First-principles data

## V3InO6 (R3, rhombohedral), spins ferromagnetic
PBE results
maximum atom-resolved spin moment: 0.867 Bohr magnetons

## rhodochrosite (MnCO3) (R-3c, rhombohedral), +2% biaxial strain in the (10-10) plane
PBEsol results
maximum atom-resolved spin moment: 4.465 Bohr magnetons
strain-induced change in total energy: 3.744 meV/atom
direction-averaged in-plane stress σip (positive for tension): 3.142 GPa
experiment: unstrained MnCO3 (calcite, R-3c): ordered moment = 5 μB (for Mn)

## MnSnCl6 (R3), +1% biaxial strain in the (0001) plane
LDA results
maximum atom-resolved spin moment: 4.713 Bohr magnetons

## NiCO3 (R-3c, rhombohedral)
LDA results
maximum atom-resolved spin moment: 1.478 Bohr magnetons
experiment: ordered moment = 1.9 μB (for Ni, at 4.5 K, by neutron diffraction, on a powder)

## BaCoSnTe4 (I-4, tetragonal)
PBEsol results
maximum atom-resolved spin moment: 2.026 Bohr magnetons

## fcc Fe (Fm-3m, cubic)
PBEsol results
remark: not the ground state
maximum atom-resolved spin moment: 0.454 Bohr magnetons
experiment: ordered moment = 0.7 μB (fcc, for Fe, metastable fcc phase)

## Li2MgCo (P-42m, tetragonal)
PBE results
maximum atom-resolved spin moment: 1.400 Bohr magnetons

## CrVO3 (R3c)
r2SCAN results
remark: doubtful: two programs disagree under PBEsol
maximum atom-resolved spin moment: 2.967 Bohr magnetons

## MgLa4Ni (F-43m, cubic)
PBE results
maximum atom-resolved spin moment: 0.000 Bohr magnetons

## KLaMnO3 (C2/m, monoclinic)
PBE+U results
maximum atom-resolved spin moment: 4.470 Bohr magnetons

## Na2Fe2C2O7 (P-31c, trigonal)
r2SCAN results
maximum atom-resolved spin moment: 3.540 Bohr magnetons

## CrTiCN (R3m), -3% biaxial strain in the (0001) plane, other dimensions held
PBEsol results
remark: doubtful
maximum atom-resolved spin moment: 0.607 Bohr magnetons

## H2CoSeO5 (C2/c)
PBE results
maximum atom-resolved spin moment: 2.599 Bohr magnetons

## Cr6WO12 (R-3, rhombohedral)
PBE+U results
maximum atom-resolved spin moment: 2.990 Bohr magnetons

## Cs3V2F9 (P63/mmc, hexagonal)
r2SCAN results
maximum atom-resolved spin moment: 1.840 Bohr magnetons

## Ba7Fe2Al2Si9 (Fmm2, orthorhombic)
PBE results
maximum atom-resolved spin moment: 1.950 Bohr magnetons

## sarcopside-type Ni3P2O8 (P21/c), +1% uniaxial strain along [010]
LAK results
maximum atom-resolved spin moment: 1.740 Bohr magnetons

## KFeTe2 (C2/c, monoclinic), +3% biaxial strain in the (010) plane
PBE+U results
maximum atom-resolved spin moment: 3.531 Bohr magnetons

## Pb2FeTaO6 (Fm-3m, cubic), +2% uniaxial strain along [111]
r2SCAN0 results
remark: not the ground state
maximum atom-resolved spin moment: 4.316 Bohr magnetons
experiment: unstrained Pb2FeTaO6 (alloy, R3m): ordered moment = 3.08 μB (for Fe, 10 K, neutron powder diffraction)

## Zr3Fe3SnSi5 (Immm, orthorhombic)
PBE results
maximum atom-resolved spin moment: 1.240 Bohr magnetons

## FeNiO2 (P2/m, monoclinic)
PBE results
maximum atom-resolved spin moment: 3.547 Bohr magnetons

## Ca4MoCr3O12 (P1, triclinic)
r2SCAN results
maximum atom-resolved spin moment: 2.710 Bohr magnetons

## CrGaS2I2 (Pmm2, orthorhombic)
r2SCAN results
maximum atom-resolved spin moment: 2.804 Bohr magnetons

## stannite-type Cu2CoSiS4
r2SCAN results
remark: not the ground state
maximum atom-resolved spin moment: 2.346 Bohr magnetons